Calculated properties

CsF6Rb2Rh in Fm-3m, no. 225 was studied in HSE06, where its calculated electronic band gap equals 4.79 eV.
Within HSE06, InNa4S8ScY2 in C2/m, no. 12 (+3% (100) biaxial strain) is found to have a calculated electronic band gap of 2.14 eV.
Na2CrO4 in R-3 was studied in HSE06, where its calculated electronic band gap equals 4.41 eV.
TiSe3 in Cmcm (-1.2% biaxial strain in the (010) plane) was studied in r²SCAN+D3(BJ), where its calculated electronic band gap equals 0.00 eV.
Within PBEsol, Ba5YC6 in C2/m (on the lattice of Ba5YO6) is found to have a calculated electronic band gap of 0.00 eV.
Within PBEsol, Al4Ga2P3Sb3 in P-4m2, no. 115 (P-4m2-ordered, unlike-pair fraction 22%) is found to have a calculated electronic band gap of 0.38 eV.
Within r2SCAN, O2Te in Ima2, no. 46 (shear strain of +1.5% between the [001] and [100] directions) is found to have a calculated electronic band gap of 3.16 eV. In experiments on O2Te (P41212), the optical gap is 3.69 eV (from a Tauc plot for an indirect gap, at room temperature, by diffuse reflectance, on a powder).
SiTaTi in P4/nmm, no. 129 (in the ZrTiSi lattice) was studied in HISS, where its calculated electronic band gap equals 0.00 eV.
AuV2 in C2/m, no. 12 (-0.5% (100) biaxial strain) was studied in HISS, where its calculated electronic band gap equals 0.00 eV.
CrLa2P4Ru3 in P-4m2, no. 115 was studied in rMGGAC, where its calculated electronic band gap equals 0.00 eV.
Fe4PdPt3 in P4mm, no. 99 was studied in HLE17, where its calculated electronic band gap equals 0.00 eV.
Na2Se5 in C2/m, no. 12 (shear strain of +2.25% between the [001] and [010] directions) was studied in GW (G₀W₀@HSE06), where its calculated electronic band gap equals 1.48 eV.
Kr in P6_3/mmc, no. 194 was studied in DD-r²SCANH, where its calculated electronic band gap equals 12.11 eV. Experiment gives Kr (solid, Fm-3m) a band gap of 11.7 eV.
Within WC, stannite CdCu2S4Sn in I-42m, no. 121 (uniaxial [100] strain of +1%) is found to have a calculated electronic band gap of 0.00 eV. As measured, unstrained CdCu2S4Sn (tetragonal, I-42m) has a band gap of 1.4 eV.
Within PBEsol, γ′-AlNi3 in Pm-3m, no. 221 (uniaxial [111] strain of +0.8%) is found to have a calculated electronic band gap of 0.00 eV. As measured, unstrained AlNi3 (Cu3Au type, Pm-3m) has a band gap of 0 eV (a metal, no gap).
AsGa4In3P6 in R3m, no. 160 was studied in HSE06, where its calculated electronic band gap equals 1.56 eV.
HgSSe3Zn3 in Cm, no. 8 was studied in r2SCAN, where its calculated electronic band gap equals 1.02 eV.
AcCuO6Te in P312, no. 149 was studied in rSCAN, where its calculated electronic band gap equals 1.01 eV.
Within HSE06, Al5As2N3 in I4/mmm, no. 139 is found to have a calculated electronic band gap of 0.00 eV.
AgAl3InRu2 in Amm2, no. 38 ((001) biaxial strain, ε∥ = +3.6%, ε⊥ = 0) was studied in r²SCAN+SOC, where its calculated electronic band gap equals 0.00 eV.
Within LDA, ZrTiS4 in P2/m is found to have a calculated electronic band gap of 0.00 eV.
Hf2S5Se3Ta2 in P3m1, no. 156 (3 GPa) was studied in rev-vdW-DF2, where its calculated electronic band gap equals 0.00 eV.
Cu2La3Sn4 in C2/m, no. 12 was studied in r2SCAN, where its calculated electronic band gap equals 0.00 eV.
Within HSE06, CaGeS2 in Fd-3m is found to have a calculated electronic band gap of 2.76 eV.